First-principles data

In experiments on Ag2HfS3 (Cmce), the volume is 20.21 Å³/atom (diffraction). According to DFT-r2SCAN, Ag₂HfS₃ in Cmce has a volume of 20.3 Å³ per atom. At the DFT-HSE06 level, NaAg7Al8O16 in P-6m2 shows a volume of 11.0 Å³ per atom. According to DFT-HSE06, N₃NaO₁₂Zr₂ in R-3c (nonmagnetic calculation) has a volume of 12.1 Å³ per atom. According to DFT-HSE06, Ba3Fe3NbSi2O14 in P321 has a volume of 14.5 Å³ per atom. At the r2SCAN+rVV10 level, Al2TeSe4 in I4/m shows a volume of 25.9 Å³ per atom. At the r2SCAN+rVV10 level, Bi₂Ca₃Tl in Immm shows a volume of 31.2 Å³ per atom. At the DFT-r2SCAN level, Cr₂Ni in P4₂/mnm shows a volume of 12.3 Å³ per atom. At the DFT-r2SCAN level, Ge₃Hf₃Ta₂ in P6₃/mcm shows a volume of 18.0 Å³ per atom. At the DFT-r2SCAN level, BeCu₂GeSe₄ in I-42m shows a volume of 20.3 Å³ per atom. According to r2SCAN+rVV10, Rb2CaF4 in I4/mmm has a volume of 19.2 Å³ per atom. According to DFT-r2SCAN, Cd₂HgTe₃ in P3m1 has a volume of 35.3 Å³ per atom. At the DFT-r2SCAN level, Ge₄Sr₃Zn₄ in Immm shows a volume of 22.4 Å³ per atom. According to DFT-r2SCAN, Sr2Cu2ZrS5 in C2/m has a volume of 20.7 Å³ per atom. According to DFT-r2SCAN, CaGe₄Rh₆ in P-6m2 has a volume of 15.4 Å³ per atom. At the DFT-r2SCAN level, ordered Hf₀.₅Ti₀.₅N in P4/mmm shows a volume of 10.7 Å³ per atom. According to DFT-r2SCAN, Co7RhPd24 in Pm-3m has a volume of 14.3 Å³ per atom.